How well do first-principles methods describe TlSb3F18 (P-3)?

### Volume
| source | value | notes |
|---|---|---|
| r²SCAN+rVV10 | 14.41 Å³/atom | calculated |
| lab | 14.98 Å³/atom | 200 K, diffraction |